crystal	symmetry	theory	result	observed
Cu2CrF6	Pnnm	HSE06	max. abs. magnetic moment per Cr atom (within atomic spheres) 2.45 μB; max. abs. magnetic moment per Cu atom (within atomic spheres) 0.44 μB	-
FrClF3	I4/mmm	r2SCAN	calculated band gap 3.44 eV	-
CmNbO4	P2/c	r2SCAN	distance between the nearest niobium and oxygen atoms 1.86 angstrom; closest curium–oxygen separation 2.38 angstrom	-
La3Ni2Rh2Ge4	Immm	r2SCAN	atomic volume 19.9 Å³/atom	-
Ca6N3Br2Cl	P-3m1	r2SCAN	conduction-band density-of-states effective mass 1.5 m0; effective density of states in the conduction band at room temperature 4.4e+19 cm^-3; energy separation to the next conduction band 0.11 eV; hole effective mass 6.1 m0; hole density-of-states effective mass 21 m0; hole effective density of states (Nv) at room temperature 2.4e+21 cm^-3	-
Ta2V4C3S3	C2/c	r2SCAN	V spin moment magnitude (with SOC) 1.11 μB	-
LaAu4Ge	Cmcm	r2SCAN	plasma energy 4.04 eV; root-mean-square Fermi velocity 6.46 ×10⁵ m/s; product of resistivity and mean free path 20.5 ×10⁻¹⁶ Ω m²; ω_p,min 2.91 eV; ω_p,max 4.68 eV; product of bulk resistivity and mean free path (ρ_0λ) along the optimal axis 15.7 ×10⁻¹⁶ Ω m²	-
LiAc4PtO8	Cmmm	r2SCAN	energy above the convex hull 0.0 meV/atom; atomisation energy per atom 6.12 eV per atom; ρ 9.12 g cm⁻³; heat of formation with spin-orbit effects included -2.967 eV per atom	-
CdAl2Br8	C2/m	HSE06	calculated smallest direct gap 4.35 eV; calculated energy gap including spin-orbit interaction 4.31 eV	-
MnN	F-43m	r2SCAN	distance between the nearest manganese and nitrogen atoms 1.92 angstrom	-
CsAg2AuBr8	P-1	r2SCAN+rVV10	principal component of the electric field gradient at the cesium site -5.27 ×10²¹ V/m²; Cs quadrupolar asymmetry parameter η_Q 0.33; magnitude of C_Q(Cs) 0.437 MHz; highest zero-field quadrupole resonance frequency of the Cs nuclei 0.093 MHz; principal component of the electric field gradient at the silver site -7.25 ×10²¹ V/m²; Ag quadrupolar asymmetry parameter η_Q 0.84	-
UCo4B4	P4_2/nmc	r2SCAN	atomic volume 9.8 Å³/atom	volume 10.16 Å³/atom (diffraction)
ZnIn8	I4/mmm	r2SCAN	atomic volume 24.9 Å³/atom	-
HI2	C2/m	r2SCAN+rVV10	principal component of the electric field gradient at the hydrogen site 3.23 ×10²¹ V/m²; H quadrupolar asymmetry parameter η_Q 0.00; magnitude of C_Q(H) 0.223 MHz; highest zero-field quadrupole resonance frequency of the H nuclei 0.167 MHz	-
La2AuSn2	C2/m	r2SCAN	shear modulus μ 35.9 GPa; Young's modulus 91.6 GPa; Poisson's ratio ν 0.28; ρ 8.37 g cm⁻³; bulk modulus (K) 68.4 GPa; elastic anisotropy (universal index) 0.37	-
LaMg14Al	P-6m2	r2SCAN	Bader partial charge averaged over La sites -1.87 e; Bader partial charge averaged over Mg sites 0.34 e; Bader partial charge averaged over Al sites -2.89 e	-